{"formula": "Ti6PdAg", "sg": "Pm-3", "xc": "PET-OMAD-S (machine-learned potential)", "V/N [Å³ per atom]": 15.9}
{"formula": "PbCu2O2", "sg": "I41/amd", "measured": "PbCu2O2 (C2/c): volume = 15.08 Å³/atom (diffraction)", "xc": "r²SCAN+rVV10", "V/N [Å³ per atom]": 14.7}
{"formula": "LiCa2AgF6", "sg": "R3", "xc": "r²SCAN", "V/N [Å³ per atom]": 14.1}
{"formula": "ordered Ga0.25Al1.75NP", "sg": "R3m", "xc": "r²SCAN", "V/N [Å³ per atom]": 15.1}
{"formula": "Pb3SnSe4", "sg": "R-3m", "xc": "PET-OMAD-S (machine-learned potential)", "V/N [Å³ per atom]": 27.9}
{"formula": "Ta2W3Mo4", "sg": "P-3m1", "xc": "AM05", "V/N [Å³ per atom]": 15.7}
{"formula": "CuAlCl4", "sg": "I-4", "measured": "CuAlCl4 (Pna21): volume = 25.06 Å³/atom (293 K, diffraction)", "xc": "SG4", "V/N [Å³ per atom]": 26.5}
{"formula": "CuBS2", "sg": "I-42d", "xc": "PET-OMat-S (machine-learned potential)", "V/N [Å³ per atom]": 14.2}
{"formula": "InB4AsSb4", "sg": "R3m", "xc": "PET-OMat-S (machine-learned potential)", "V/N [Å³ per atom]": 20.7}
{"formula": "Ba2SrGa3", "sg": "P-1", "xc": "r²SCAN+SOC", "V/N [Å³ per atom]": 37.7}
{"formula": "rock-salt SnTe", "sg": "Fm-3m", "case": "-2.25% uniaxial strain along [001]", "measured": "unstrained SnTe (Fm-3m): volume = 31.55 Å³/atom (diffraction)", "xc": "r²SCAN", "V/N [Å³ per atom]": 31.4}
{"formula": "InAl2NP2", "sg": "Imm2", "case": "+3% (001) biaxial strain", "xc": "LDA", "V/N [Å³ per atom]": 18.2}